At the r²SCAN+U level, orthorhombic Sr$_{2}$CoTi$_{2}$O$_{7}$ (Cmcm) shows a magnetic moment of 0.0 μB per atom.
According to r²SCAN, Ho2SeS2 (C2) (remark: 4f moments left out) has a magnetic moment of 0.0 μB per atom.
At the r²SCAN level, monoclinic CuMg$_{2}$O$_{3}$ (C2/c) (remark: the magnetic order is undecided) shows a magnetic moment of 0.0 μB per atom.
According to r²SCAN+rVV10, triclinic BGGSe (P1) has a magnetic moment of 0.0 μB per atom.
At the r²SCAN level, MgV8O9 (P-1) shows a magnetic moment of 0.0 μB per atom.
At the r²SCAN level, orthorhombic cesium hydroxide (Cmc2$_{1}$) shows a magnetic moment of 0.0 μB per atom.
According to r²SCAN+rVV10, Ta4Ni5Ge5 (I-4) has a magnetic moment of 0.0 μB per atom.
According to r²SCAN, orthorhombic NaPd$_{3}$H$_{6}$ (Cmmm) has a magnetic moment of 0.0 μB per atom.
According to r²SCAN+rVV10, monoclinic Nd$_{3}$CNCl$_{2}$ (Cm) (remark: 4f moments left out) has a magnetic moment of 0.0 μB per atom.
At the r²SCAN level, rhombohedral CeMgF$_{6}$ (R$\bar{3}$) shows a magnetic moment of 0.0 μB per atom.
At the r²SCAN+rVV10 level, hexagonal Mn$_{3}$Co$_{2}$Si$_{3}$ (P6$_{3}$/mcm) shows a magnetic moment of 1.3 μB per atom.
At the r²SCAN+rVV10 level, tetragonal As$_{4}$O$_{9}$F$_{2}$ (I4/m) shows a magnetic moment of 0.0 μB per atom.
At the r²SCAN level, tetragonal K$_{3}$NiO$_{2}$ (I4/mmm) shows a magnetic moment of 0.0 μB per atom.
At the vdW-DF-cx level, monoclinic Sb$_{2}$OSe$_{2}$ (C2/m) shows a magnetic moment of 0.0 μB per atom.
At the r²SCAN level, rhombohedral RbLuTa$_{2}$O$_{7}$ (R3) shows a magnetic moment of 0.0 μB per atom.
According to PBE, trigonal RbVTe$_{2}$ (P$\bar{3}$m1) has a magnetic moment of 0.5 μB per atom.
At the r²SCAN level, hexagonal BaW$_{3}$N$_{6}$ (P6$_{3}$/m) shows a magnetic moment of 0.0 μB per atom.
At the r²SCAN level, NbO (Pm-3m) shows a magnetic moment of 0.0 μB per atom.
At the r²SCAN level, GdCu4Al (Cmmm) shows a magnetic moment of 0.0 μB per atom.
According to r²SCAN, GdBO3 (P-1) has a magnetic moment of 0.0 μB per atom. In the lab, GdBO3 (C2/c) shows a saturation moment per atom of 1.32 μB (powder, 2 K, magnetisation saturated in 9 T).
According to r²SCAN+U, orthorhombic Sr$_{2}$MnInO$_{5}$ (Ima2) (remark: the magnetic order is undecided) has a magnetic moment of 0.4 μB per atom.
According to r²SCAN, CuAl2-type diiron boride has a magnetic moment of 1.5 μB per atom. In the lab, Fe2B (I4/mcm) shows a saturation moment per atom of 1.27 μB (CuAl2 type).
At the PBE level, tetragonal Ba$_{2}$IrH$_{5}$ (I4mm) shows a magnetic moment of 0.0 μB per atom.
According to PBE, monoclinic EuIn$_{4}$ (C2/m) has a magnetic moment of 1.4 μB per atom.
At the PBE level, GeAs2O4F2 (P-1) shows a magnetic moment of 0.0 μB per atom.
At the r²SCAN level, hexagonal NbTcSi (P$\bar{6}$2m) shows a magnetic moment of 0.0 μB per atom.
At the PBE level, Fe2CuGe2 (Pmma) shows a magnetic moment of 0.0 μB per atom.
At the r²SCAN level, monoclinic Rh$_{2}$IrSb$_{3}$Te$_{3}$ (P2$_{1}$) shows a magnetic moment of 0.0 μB per atom.
According to PBE, half-Heusler MgCuSb (F-43m) has a magnetic moment of 0.0 μB per atom.
According to r²SCAN+rVV10, Cs2MgVCl6 (P-3m1) has a magnetic moment of 0.0 μB per atom.
At the r²SCAN level, PaSbAs (P4/nmm) shows a magnetic moment of 0.0 μB per atom.
At the r²SCAN+rVV10 level, hexagonal GeH$_{3}$AsO$_{6}$ (P6$_{3}$) shows a magnetic moment of 0.0 μB per atom.